First-principles data

Task: estimate the r2SCAN result for NbCu3TeSe3 [R3m, #160].
Answer: volume 24 Å³/atom

Q: What does r2SCAN give for double perovskite MgPb2TeO6 [Fm-3m, #225]?
A: The volume is 13 Å³/atom.
Experimentally, it has a volume of 12.79 Å³/atom (diffraction).

Task: estimate the r2SCAN+rVV10 result for AgTlSe [F-43m, #216].
Answer: volume 25 Å³/atom
As measured, AgTlSe (Pnma) has a volume of 25.11 Å³/atom (diffraction).

Task: estimate the r2SCAN result for NiTi3H4 [P4/mmm, #123].
Answer: volume 9 Å³/atom

Q: What does PBEsol give for KHg2 [P63/mmc]?
A: The volume is 29 Å³/atom.
In the lab, KHg2 (Imma) shows a volume of 30.55 Å³/atom (diffraction).

Task: estimate the r2SCAN result for ThGeS [P4/nmm].
Answer: volume 23 Å³/atom
In the lab, ThGeS (I4/mmm) shows a volume of 22.18 Å³/atom (diffraction).

Task: estimate the rev-vdW-DF2 result for MgLi2F4 [C2/m, #12].
Answer: volume 11 Å³/atom

Task: estimate the r2SCAN result for ThOS [P4/nmm, #129].
Answer: volume 18 Å³/atom
In experiments on ThOS (P4/nmm), the volume is 17.62 Å³/atom (100 K, diffraction).